Calculated properties

sigma-Ta₂Al (#136) by optB86b-vdW -> unit-cell edge length a 9.886 angstrom, lattice constant c 5.187 angstrom; vs measured: a = 9.828, c = 5.232 Å (Nb2Al type)
monoclinic BiVO₂(SeO₃)₂ (#14) by DFT-PBEsol -> unit-cell edge length a 6.800 angstrom, unit-cell parameter b 7.123 angstrom, lattice constant c 27.094 angstrom, β 90.50 deg
D-type dierbium trisulfide by revPBE -> unit-cell edge length a 10.181 angstrom, unit-cell parameter b 4.028 angstrom, lattice constant c 17.705 angstrom, β 98.60 deg
cubic Ca₃Al₂Si₃O₁₂ (#230) by SCAN -> unit-cell edge length a 11.817 angstrom; vs measured: a = 11.85 Å (garnet, synthetic, anhydrous)
weissbergite (TlSbS2) (P-1) by DFT-HSE06 -> unit-cell edge length a 6.306 angstrom, unit-cell parameter b 6.633 angstrom, lattice constant c 11.869 angstrom, unit cell angle ∠(b, c) 101.42 deg, β 97.24 deg, unit cell angle ∠(a, b) 105.17 deg; vs measured: a = 6.123, b = 6.293, c = 11.838 Å (on the paper's own axes)
orthorhombic magnesium chromite (#63) by HSE06+D3 -> unit-cell edge length a 2.822 angstrom, unit-cell parameter b 9.406 angstrom, lattice constant c 9.578 angstrom; vs measured: a = 2.851, b = 9.489, c = 9.679 Å (powder, X-ray diffraction, on the paper's own axes)
RbCaF3 (Pm-3m) by vdW-DF3-opt2 -> unit-cell edge length a 4.446 angstrom; vs measured: a = 4.452 Å (cubic perovskite, X-ray powder diffraction)
tetragonal manganese germanium diarsenide (#122) by vdW-DF-cx -> unit-cell edge length a 5.761 angstrom, lattice constant c 10.946 angstrom
Ba2GdInSe5 (Cmc21) by optB86b-vdW -> unit-cell edge length a 4.294 angstrom, unit-cell parameter b 18.805 angstrom, lattice constant c 13.269 angstrom; vs measured: a = 4.269, b = 18.79, c = 13.269 Å (153 K, diffraction, on the paper's own axes)
Cr3Si-type trimolybdenum silicide by vdW-DF3-opt2 -> unit-cell edge length a 4.886 angstrom; vs measured: a = 4.898 Å (A15)
Li2Mo2O5(SeO3)2 (Pmn21) by DFT-HSE06 -> unit-cell edge length a 8.300 angstrom, unit-cell parameter b 16.789 angstrom, lattice constant c 19.400 angstrom
Heusler Pd₂HfAl by DFT-PBEsol -> unit-cell edge length a 6.351 angstrom; vs measured: a = 6.37 Å (L2_1, polycrystal, powder XRD Rietveld)
CaPtO3 (Cmcm) by MS2 -> unit-cell edge length a 3.141 angstrom, unit-cell parameter b 9.878 angstrom, lattice constant c 7.354 angstrom; vs measured: a = 3.126, b = 9.92, c = 7.351 Å (on the paper's own axes)
orthorhombic indium monoiodide (#63) by HSE06+D3 -> unit-cell edge length a 4.734 angstrom, unit-cell parameter b 12.451 angstrom, lattice constant c 4.683 angstrom; vs measured: a = 4.763, b = 12.781, c = 4.909 Å (diffraction, on the paper's own axes)
cuprostibite (dicopper antimonide) by BEEF-vdW -> unit-cell edge length a 4.069 angstrom, lattice constant c 6.226 angstrom; vs measured: a = 3.99, c = 6.09 Å (Cu2Sb type)
cubic strontium dinitrate (#205) by vdW-DF-cx -> unit-cell edge length a 7.770 angstrom; vs measured: a = 7.781 Å (diffraction)